| Crystal | Space group | Case | Functional | Remark | Result | observed |
|---|---|---|---|---|---|---|
| cubic AuZn2Zr | Fm-3m, No. 225 | (110)-oriented surface, 6.7 Å thin film | r2SCAN | - | WF 4.24 eV | - |
| orthorhombic B2GaInP4 | Amm2, No. 38 | lead incorporated on the indium sublattice (Pb(In)), substituted fraction x = 1/4 | r2SCAN | - | calculated HOMO-LUMO energy gap ΔEHL 0.000 eV | - |
| Pd8AuSn6 | R-3 | Zn substituting for Pd (12-fold site), 1 in 16 | HSE06 | - | density of states within about 0.4 eV of the Fermi energy 0.280 states/eV per atom | - |
| SrMn2F6 | P-31m | (10-11) surface, 10.5 Å film | r2SCAN+rVV10 | - | calculated band gap 2.65 eV | - |
| Hf4O | R-3 | neutral O vacancy (site 1 of 2), 30-atom cell | r2SCAN | - | mean outward relaxation of the nearest neighbours around the defect -0.006 Å; displacement d_max of the most displaced host atom 0.036 Å | - |
| monoclinic Bi2F8Ni | C2/m, No. 12 | - | BEEF-vdW | not the ground state | net spin moment 0.18 μ_B/atom | - |
| NiPdSn | - | (010) thin film, thickness ≈ 9 Å, indices referred to the ordered cell | vdW-DF-cx | - | WF 4.47 eV | - |
| orthorhombic Pt3Sb2Zn | Cmcm, No. 63 | - | SevenNet-l3i5 (machine-learned potential) | - | GH 26.95 GPa; E_Hill 74.55 GPa; Poisson's ratio from the Hill-averaged bulk and shear moduli 0.383; vL (polycrystal) 3.400 km/s; isotropic aggregate VS 1.480 km/s; Debye characteristic temperature from elastic data 183.0 K | - |
| Bi3SbSe3Te3 | Cm | neutral Sb-on-Bi antisite (site 1 of 3), 30-atom cell, from the pure elements | mBEEF | doubtful: it includes the strain energy of another functional's geometry | E_form 0.21 eV | - |
| Nb6VPd | I4/mmm | Ta substituting for V, 1 in 4 | r2SCAN+SOC | - | density of states within about 0.4 eV of the Fermi energy 0.966 states/eV per atom | - |
| triclinic AlGaLu2Se2Te6Zn2 | P1, No. 1 | - | SevenNet-l3i5 (machine-learned potential) | - | average volume per atom 33.1 Å³ per atom | - |
| cubic Ni3Rh | Pm-3m, No. 221 | (111)-oriented surface, 6.2 Å thin film | rVV10 | - | density of states within about 0.2 eV of the Fermi energy 1.690 states/eV per atom; spin polarisation near the Fermi level -62.32 %; maximum atom-resolved spin moment 0.972 μ_B; spin-orbit-induced magnetic anisotropy energy (positive for an easy axis) 0.063 meV/atom; MAE per unit area of the film (positive for easy axis) 0.526 mJ/m²; orbital contribution to the magnetic moment of the most magnetic element 0.077 μ_B | - |
| cubic HfMn2Nb | Fm-3m, No. 225 | neutral hafnium vacancy (V(Hf)), 32 atoms/cell | PBEsol | - | mean outward relaxation of the nearest neighbours around the defect -0.037 Å; displacement d_max of the most displaced host atom 0.078 Å | - |
| SrCa4O5 | C2/m | (010) surface, 6.8 Å film | r2SCAN+D3(BJ)-ATM | - | calculated band gap 2.60 eV | - |
| MoCS | Cmc21 | (010) surface, 5.0 Å film | PBEsol | - | calculated band gap 0.00 eV | - |
| rhombohedral Al2CuNiPt2 | R3m, No. 160 | - | optB86b-vdW | - | density of states within about 0.4 eV of the Fermi energy 0.552 states/eV per atom | - |
| tetragonal Cu3Mo3Pt2 | P-4m2, No. 115 | iridium incorporated on the platinum sublattice (Ir(Pt)) (next to 8 Cu and 4 Mo), substituted fraction x = 1/8 | r2SCAN | - | substitutional energy 0.43 eV | - |
| hexagonal AlBa2 | P-62m, No. 189 | - | LDA | - | density of states within about 0.4 eV of the Fermi energy 1.220 states/eV per atom | - |
| α-germanium(IV) nitride | - | - | HSE06 | - | enthalpy of formation -0.09 eV per atom | Ge3N4 (phase not stated): formation enthalpy -61.9 kJ/mol (298 K) |
| TiP-type zirconium monophosphide | - | - | SCAN | - | density of states within about 0.4 eV of the Fermi energy 0.297 states/eV per atom | - |
| tetragonal indium(II) telluride | I4/mcm, No. 140 | gadolinium incorporated on the indium sublattice (Gd(In)) (4-fold site), substituted fraction x = 1/16 | B3LYP | - | calculated widest DOS gap near the Fermi level EF 0.346 eV; calculated HOMO-LUMO energy gap ΔEHL 0.346 eV; net spin magnetic moment per cell 7 μ_B; maximum atom-resolved spin moment 7.073 μ_B | undoped InTe (tetragonal TlSe-type, I4/mcm): band gap 0.4 eV (77 K, scanning tunnelling spectroscopy) |
| MgNi6As3P | P-6m2 | - | MACE-MPA-0 (machine-learned potential) | - | Debye characteristic temperature from elastic data 300.9 K | - |
| orthorhombic Cu3S4Sb | Pmn21, No. 31 | tellurium incorporated on the antimony sublattice (Te(Sb)), substituted fraction x = 1/4 | r2SCAN+D3(BJ) | doubtful: it includes the strain energy of another functional's geometry | substitutional energy 0.96 eV | - |
| Nb8Fe | Fmmm | (010) surface, 14.5 Å film | r2SCAN | - | surface energy σ 2.38 J m-2 | - |
| orthorhombic GaInN4Sc2 | Pmmm, No. 47 | neutral lithium interstitial (Li(i)), 32-atom supercell, elemental reference states | HSE06 | doubtful: it includes the strain energy of another functional's geometry | E_form 2.17 eV | - |
| BaCa3Pt6Cu2 | R3m | - | r2SCAN | - | ρ_calc 11.48 g/cm^3; mean NN distance 2.772 Å; length of lattice vector a 5.537 Å; cell length c 25.41 Å; average distance from Ca to its 16 nearest neighbors 3.205 Å; average distance from Ba to its 16 nearest neighbors 3.244 Å | - |
| orthorhombic AuCo2Sc5 | Fmmm, No. 69 | neutral gold-on-scandium antisite (Au(Sc)) (site 3 of 3), 32 atoms/cell | r2SCAN | - | density of states within about 0.4 eV of the Fermi energy 0.860 states/eV per atom | - |
| ε-gallium(II) selenide | - | hafnium incorporated on the gallium sublattice (Hf(Ga)) (site 1 of 2), substituted fraction x = 1/16 | r2SCAN+D3(BJ) | - | net spin magnetic moment per cell 1 μ_B; maximum atom-resolved spin moment 0.333 μ_B | - |
| CoTi2Ge2 | P4/mbm | (100) surface, 9.1 Å film | PBEsol | - | WF 4.01 eV | - |
| BaMo2F8 | Immm | (010) surface, 4.2 Å film | PBEsol+DMFT | not the ground state | largest long-lived d-shell local moment in the paramagnetic state 2.876 μ_B; largest equal-time local magnetic moment of any d shell 2.969 μ_B | - |
| cubic AlMoNiTa | F-43m, No. 216 | (110)-oriented surface, 10.8 Å thin film | r2SCAN | - | calculated band gap 0.00 eV | - |
| YSeF | P4/nmm | Cl substituting for F, 1 in 16 | SevenNet-l3i5 (machine-learned potential) | - | substitutional energy 3.22 eV | - |